Calculations on Cd2BiAsS6 (space group P-31m) with GGA-PBE yield a V/N of 25.8 Å3/atom. With PET-OMat-S (machine-learned potential), we obtain for γ-P3N5 (-1.2% biaxial strain in the (001) plane) a V/N of 9.5 Å3/atom. When unstrained P3N5 (Imm2) is measured, the volume is 9.25 Å³/atom (diffraction). Calculations on VGe2Sb (space group R3m, no. 160) (+1.6% biaxial strain in the (0001) plane) with GGA-PBEsol yield a V/N of 19.5 Å3/atom. With SevenNet-0 (machine-learned potential), we obtain for Ta2Nb4C3 (space group C2/m, no. 12) (C2/m order with 50% unlike pairs) a V/N of 14.2 Å3/atom. With r²SCAN, we obtain for tetragonal SrZrO3 (space group I4/mcm, no. 140) a V/N of 14.0 Å3/atom. Experiment gives SrZrO3 (Pnma) a volume of 13.79 Å³/atom (diffraction). With PET-OMat-S (machine-learned potential), we obtain for LiMg14Ti (space group Amm2, no. 38) a V/N of 22.1 Å3/atom. With GGA-PBEsol, we obtain for EuGeN2 (space group P3m1, no. 156) (+1.2% uniaxial strain along [1-100]) a V/N of 15.4 Å3/atom. Calculations on Zn2SSe (space group P3m1) (+1.5% biaxial strain in the (0001) plane) with DFT-LDA yield a V/N of 20.7 Å3/atom. Calculations on TaNbSe5 (space group Imma, no. 74) with GGA-PBE yield a V/N of 28.9 Å3/atom. Calculations on PtOS (space group Cmmm, no. 65) with PET-OMAD-S (machine-learned potential) yield a V/N of 14.2 Å3/atom. With PET-OMAD-S (machine-learned potential), we obtain for GaP a V/N of 20.1 Å3/atom. As measured, it has a volume of 20.24 Å³/atom (diffraction). Calculations on LiSbS2 (space group R-3m) (+1% uniaxial strain along [11-20]) with PBEsol+D3 yield a V/N of 19.7 Å3/atom. With r2SCAN+rVV10, we obtain for WReS2Te2 (space group P-6m2, no. 187) a V/N of 21.8 Å3/atom. With PET-OMat-S (machine-learned potential), we obtain for B2 WMo a V/N of 16.0 Å3/atom. Calculations on baddeleyite (ZrO2) with rigid-ion Morse (force field) yield a V/N of 11.8 Å3/atom. As measured, it has a volume of 11.73 Å³/atom (298 K, diffraction). Calculations on SnSi9 (space group I-4m2, no. 119) with GGA-PBEsol yield a V/N of 21.3 Å3/atom. With GGA-PBE, we obtain for HfCoAs (space group Pnma, no. 62) a V/N of 14.9 Å3/atom. With GGA-PBE, we obtain for ZnSe (+3% biaxial strain in the (001) plane) a V/N of 24.5 Å3/atom. Measurements on unstrained ZnSe (F-43m) find a volume of 22.55 Å³/atom (diffraction). Calculations on Ca2ZrTiO6 (space group P4/mmm, no. 123) with SevenNet-l3i5 (machine-learned potential) yield a V/N of 13.2 Å3/atom. Calculations on TaRe2Mo2P5 (space group Amm2, no. 38) with DFT-LDA yield a V/N of 14.1 Å3/atom. With r²SCAN, we obtain for YLu2ScO6 (space group R3, no. 146) (-0.5% biaxial strain in the (11-20) plane) a V/N of 14.2 Å3/atom. With CHGNet 0.3.0 (machine-learned potential), we obtain for Ga5As4Sb (space group Imm2, no. 44) (+0.5% biaxial strain in the (010) plane) a V/N of 25.0 Å3/atom. Calculations on Li2CaSiO4 (space group I-42m) (at 7.5 GPa) with PET-MAD-S 1.6 (machine-learned potential) yield a V/N of 9.5 Å3/atom. Measurements on Li2CaSiO4 (I-42m) at ambient pressure find a volume of 10.33 Å³/atom (diffraction). Calculations on NaInW2O8 (space group P2, no. 3) with MACE-MPA-0 (machine-learned potential) yield a V/N of 12.8 Å3/atom. When NaInW2O8 (P2/c) is measured, the volume is 12.27 Å³/atom (diffraction).